Eu(CH3ON)2(HCO2)3 (C2): theory against experiment

Volume: calculated: DFT (r2SCAN) 10.3 Å³/atom | expt.: 10.27 Å³/atom (293 K, diffraction)